Calculated properties

| Formula | Space group | Case | experimental value | Functional | Remark | Magnetic moment per atom [μB/atom] |
|---|---|---|---|---|---|---|
| La₂Fe₂MnRhSi₄ | C222 | - | - | PBEsol | - | 0.08 |
| CaCoSn | P4/nmm | - | - | PBEsol+SOC | - | 0.24 |
| Fr₂MoCuI₆ | Fm3̄m | at 1.5 GPa | - | HSE06 | not the ground state | 0.30 |
| R-phase bismuth ferrite | - | -1.5% uniaxial strain along [0001] | BiFeO3 (perovskite): saturation moment per atom = 0.01 μB (in a saturating field, 5 K, weak ferromagnetism of canted antiferromagnet, epitaxial film, SQUID magnetometry) | r²SCAN | - | 0.00 |
| CoPtAl2 | P21 | - | - | rVV10 | - | 0.19 |
| Ru2W3C2N3 | P-6m2 | - | - | LDA | - | 0.00 |
| CrIr₃ | Pm3̄m | - | - | PBEsol+SOC | - | 0.29 |
| Fe₂PtPd | P4/mmm | - | - | r²SCAN+SOC | - | 1.76 |
| PdFeOTe | P4/nmm | at 3 GPa | - | PBEsol | - | 0.75 |
| sodium nickel oxide (NaNiO₂) | P2₁/c | +3% shear strain between [100] and [010] | - | HSE06 | - | 0.25 |
| half-Heusler ErPdBi | - | - | - | LDA+U | - | 0.98 |
| MnCrB₂ | Amm2 | - | - | r²SCAN | - | 0.71 |
| Sc₃Co₂Ga | P4/mmm | - | - | PBEsol | - | 0.10 |
| LiRh₂NiC | P4/mmm | on the lattice of MgRh2NiC | - | HSE06 | - | 0.24 |
| CrMn2Ni | P4/mmm | +1.5% uniaxial strain along [100], other dimensions held | - | LAK | - | 2.66 |
| PtNi | R3̄m | - | Ni0.5Pt0.5 (alloy, Fm-3m): saturation moment per atom = 0.22 μB (average moment per atom) | LDA | - | 0.46 |
| iron palladium (FePd) | I4₁/amd | - | Fe0.5Pd0.5 (alloy, Fm-3m): saturation moment per atom = 1.604 μB | LAK | - | 1.75 |
| FeSbS | Pmn21 | - | - | PBEsol+SOC | - | 0.19 |
| FeCo₂AlC | P4/mmm | -2% biaxial strain in the (100) plane | - | PBEsol | - | 0.17 |
| L12 Ni₃Fe | Pm3̄m | -2% uniaxial strain along [110] | unstrained Fe0.25Ni0.75 (Pm-3m): saturation moment per atom = 1.22 μB (single crystal, 300 K, atomically ordered, volume magnetization) | HSE06 | - | 1.52 |
| AcCuSeO₆ | P312 | on the lattice of AcCuTeO6 | - | r²SCANh | - | 0.22 |
| B2 MnZn | Pm-3m | on the lattice of MnAl | - | HSE06 | - | 2.04 |
| NaFePb₂O₆ | R3 | - | - | optPBE-vdW | - | 0.17 |
| Rh₂FeAl | P4/mmm | - | - | PBEsol+SOC | - | 1.03 |